Simulation summary

Compound & Symmetry & System & Theory & Remark & Result & experiment \\
\hline
VCo2Al & Fm-3m & - & MACE-MPA-0 (machine-learned potential) & - & mean atomic volume 11.9 Å3/atom & - \\
Ga5 In1 N6 & P3m1 & - & PBE & without LO-TO splitting & highest phonon wavenumber at q = 0 (without LO–TO splitting) 693 1/cm & - \\
MnTiO₃ (manganese titanate) & R3c & - & PBEsol & - & largest on-site spin moment 4.152 Bohr magnetons & ordered moment 3.9 μB (for Mn, at 2 K, by neutron diffraction) \\
Au3 Pd2 Pt2 Rh1 & P2/m & ε_biax = -2% in the (001) plane & LDA & - & N(E) within ~0.2 eV of EF 1.277 states/eV per atom & - \\
Ge2 Nb1 Si8 Zr1 & Amm2 & - & PBEsol & - & heat of formation -0.07 eV atom⁻¹ & - \\
2H-gallium phosphide & - & ε_biax = +2% in the (101̄0) plane & r2SCAN & without LO-TO splitting & highest phonon wavenumber at q = 0 (without LO–TO splitting) 362 1/cm & unstrained GaP (zinc blende, F-43m): highest zone-centre phonon 367 cm⁻¹ (Raman spectroscopy) \\
rhombohedral BaTiO3 & R3m & -3% biaxial strain in the (0001) plane & PET-OMAD-S (machine-learned potential) & - & E_strain 24.96 meV per atom; half-trace of the in-plane stress tensor (compression negative) -11.15 GPa & - \\
Al1 Mo4 Se8 & F4̄3m & - & MACE-MPA-0 (machine-learned potential) & - & lowest optical phonon frequency at Γ (imaginary shown as negative) 48.55 1/cm & - \\
W3MoS6Se2 & P3m1 & - & PBE+D3(BJ) & - & theoretical Eg^dir 1.122 eV & - \\
As1 B1 In1 P1 & Pmm2 & - & PET-MAD-S 1.6 (machine-learned potential) & - & VRH shear modulus G 45.31 GPa; E_VRH 116.4 GPa; Poisson's ratio (Hill) 0.285; empirically estimated Vickers hardness 6.843 GPa; longitudinal sound speed in the polycrystalline material 5.444 km s⁻¹; polycrystalline shear wave velocity 2.987 km s⁻¹ & - \\
Co1 Fe7 Ni5 Pd1 & P4mm & ε_biax = -0.5% in the (001) plane & vdW-DF-C09 & - & N(E) within ~0.4 eV of EF 0.932 states/eV per atom; spin polarization near the Fermi level -24.30 %; largest on-site spin moment 2.617 Bohr magnetons & - \\
La1 Li4 Rb1 & P6/mmm & uniaxial strain ∥ [0001]: -2% & PBE & - & theoretical band gap 0.00 eV & - \\
ZrNF (zirconium nitride fluoride) & F4̄3m & - & GW (G0W0@PBE) & - & theoretical band gap 4.43 eV & - \\
C1 Ge2 Si3 & Imm2 & uniaxial strain ∥ [010]: +2% & PBE & - & N(E) within ~0.2 eV of EF 0.085 states/eV per atom; E_strain 3.947 meV per atom; axial stress under uniaxial loading (tensile positive) 3.668 GPa & - \\
Ag6 Mo1 & Fm3̄m & uniaxial strain ∥ [111]: -1% & MACE-MPA-0 (machine-learned potential) & - & E_strain 0.677 meV per atom; axial stress under uniaxial loading (tensile positive) -1.106 GPa & - \\
Si2 Sn1 & Imma & at p = 3 GPa & PBEsol & - & unit-cell edge length a 3.958 Å; cell parameter along the b axis 12.18 Å; unit-cell parameter c 5.756 Å; theoretical density 4.186 g cm⁻³; nearest-neighbor distance averaged over all atoms 2.400 Å; average of the 4 shortest interatomic distances from the Sn site 2.647 Å & - \\